CHGNet 0.3.0 (machine-learned potential) predicts that Cu2NiSn in P4/mmm (-3% uniaxial strain along [110]) has a frequency of the lowest Γ-point optical mode (negative values denote imaginary frequencies) of 60.20 cm-1.

TASK gives MgV2ZrO6 in R3 (spins ferromagnetic) a magnetization M of 0.40 Bohr magnetons per atom.

PBEsol+DMFT gives CrNi2Al in P4/mmm a long-time d-shell moment in the paramagnet (maximum over sites) of 3.755 Bohr magnetons and a largest instantaneous d-electron local moment of 3.947 Bohr magnetons.

r2SCAN+rVV10 gives Nb₂VSe₄Te₂ in #156 a density of states within about 0.2 eV of the Fermi energy of 0.722 states/eV per atom, a degree of spin polarisation around E_F of -1.47 % and a largest atomic spin magnetic moment of 1.229 Bohr magnetons.

rSCAN gives rock salt indium phosphide in #225 a density of states within about 0.2 eV of the Fermi energy of 0.506 states/eV per atom and an average Fermi velocity of 6.997 10⁵ m/s.

DFT-PBEsol predicts that Hf₃TiC₂S₂ in #164 (+2.4% biaxial strain in the (0001) plane, other dimensions held) has an E_strain of 21.09 meV atom⁻¹ and an average in-plane normal stress (+ tensile, − compressive) of 9.691 GPa.

In experiments on unstrained FeAl (Pm-3m), the ordered moment is 0 μB (for Fe). DFT (LDA) gives FeAl in Pm-3m (+1.5% shear strain between [001] and [110]) a density of states within about 0.2 eV of the Fermi energy of 1.140 states/eV per atom, an average Fermi velocity of 3.204 10⁵ m/s, a degree of spin polarisation around E_F of -54.42 %, a largest atomic spin magnetic moment of 0.606 Bohr magnetons, an E_strain of 1.248 meV atom⁻¹ and a σ_shear of 2.394 GPa.

DFT-PBEsol gives Ni₃Ag in #221 a formation energy from the elements of 0.22 eV/atom.